First-principles data

AgScSe2 (001) surface [P212121], 13.1 Å thick film / LDA / calculated band gap Eg 0.51 eV
Cu2SSe3SnZn [P1], Cl on the S site, 1 out of 4 / r2SCAN+D3(BJ)-ATM / substitution energy 0.51 eV
PdTi [P4/mmm] / MACE-MPA-0 (machine-learned potential) / volume 15.7 Å^3/atom [experiment: PdTi (Pm-3m): volume = 16.08 Å³/atom (diffraction)]
BaO8Sr2V2 [R3m] / HSE06 / calculated band gap Eg 5.41 eV
Ru2Co [P-3m1], (0001) surface, 18.9 Å film / PBEsol+DMFT / max. long-lived d moment (PM state) 0.511 μB / largest unscreened (instantaneous) d-shell local moment 1.609 μB / quasiparticle mass enhancement 1.514
InRh5Ta4 [P4/mmm] / PBEsol (remark: without LO-TO splitting) / top zone-centre optical mode 201 cm-1
C3Hf7 [R-3m], neutral Hf vacancy (site 1 of 4), periodic cell with 30 atoms / r2SCAN+SOC / N(E) within ~0.4 eV of EF 0.618 states/eV per atom
GaLaNi [P63/mmc] / PET-OMat-S (machine-learned potential) (remark: doubtful: it relaxed to a cell whose proportions differ from the given one's by over 8%) / formation energy -0.54 eV/atom
TaSnSe2 [P63/mmc], (11-20) surface, 8.5 Å film / r2SCAN+SOC (remark: doubtful) / N(E) within ~0.2 eV of EF 0.325 states/eV per atom
Ca3Y [P4/nmm], (100) surface, 9.4 Å film / r2SCAN+SOC (remark: doubtful: it includes the strain energy of another functional's geometry) / surface energy σ 0.67 J m⁻²
Mo3Ta4 (0001) surface [R-3m], 13.1 Å thick film / WC (remark: doubtful: it includes the strain energy of another functional's geometry) / surface energy σ 3.04 J m⁻²
Bi2Ca6Pd (10-10) surface [P-62m], 14.5 Å thick film / BEEF-vdW / WF 3.05 eV
K2NiF4-type Ca2O4Si, K on the Ca site, 1 out of 10 / PBEsol / substitution energy 5.11 eV
AuGaSc [P-62m], Zn on the Ga site, 16.7% Zn substitution / LDA (remark: doubtful) / N(E) within ~0.4 eV of EF 0.395 states/eV per atom
CdMg2Se5Zn2 (100) surface [Imm2], 8.2 Å thick film / r2SCAN+D3(BJ) / calculated band gap Eg 2.60 eV
Mn5Rh [P-62m] / PBEsol / lattice parameter a 4.353 angstrom / c-axis length 3.973 angstrom / density 9.617 g cm⁻³ / mean nearest-neighbor separation 2.453 angstrom / shortest interatomic distance 2.446 angstrom
3R beta-CuCNS [R3m], Sn substituting for Cu, 1 in 8 / TM / total spin magnetic moment of the cell 1 μB
Al6GaN8Sc [Pm] / r²SCAN / lattice parameter a 5.041 angstrom / cell parameter along the b axis 3.163 angstrom / c-axis length 11.02 angstrom
WTiMo2S8 [Pmm2], neutral S vacancy (next to 2 Mo and 1 W), 24-atom cell / vdW-DF-cx / N(E) within ~0.4 eV of EF 0.391 states/eV per atom
Ba6IrO2 [C2/m], (010) surface, 8.7 Å film / SOGGA / N(E) within ~0.2 eV of EF 0.631 states/eV per atom
Sn2TiO4 [P42/mbc], Zr substituting for Sn, 1 in 8 / r2SCAN+D3(BJ) / total spin magnetic moment of the cell 2 μB / maximum local spin moment 0.374 μB
ordered LiTe0.5S1.5 (010) surface [P21/c], 5.7 Å thick film / HSE06 / EA 3.31 eV
In3Al2AsSb4 [C2], (100) surface, 9.9 Å film / LDA / calculated band gap Eg 0.82 eV
MgZn7S5Se3 [P3m1], neutral S-on-Se antisite (site 3 of 3), 48-atom cell / DSH / calculated width of the largest electronic gap close to EF 3.275 eV / calculated HOMO-LUMO energy gap ΔEHL 3.275 eV